DFT results

crystal, symmetry, method, volume per atom [Å^3/atom], experiment
RbTlF2, Fd-3m, DFT-r2SCAN, 21.9, -
La3RhPtAu4, Amm2, DFT-r2SCAN, 23.9, -
KMgAlP2, Cccm, LAK, 23.8, -
FeRuSi, Pnma, DFT-PBEsol, 11.7, -
Na2Mn2As2O7(AsO4), P1, r2SCAN+U, 13.7, -
KBa2InTe4, I-42m, DFT-PBE, 37.8, -
antifluorite lithium telluride, -, DFT-r2SCAN, 23.0, volume = 22.93 Å³/atom (diffraction)
BaSb, C2/m, r2SCAN+rVV10, 39.5, -
FePd3, P6_3/mmc, DFT-r2SCAN, 14.4, -
NaLiSnTe2, P4/nmm, HSEsol, 27.3, -
SrOsO4, Pc, DFT-r2SCAN, 13.3, -
K3NdIr2O9, P6_3/mmc, DFT-r2SCAN, 15.5, -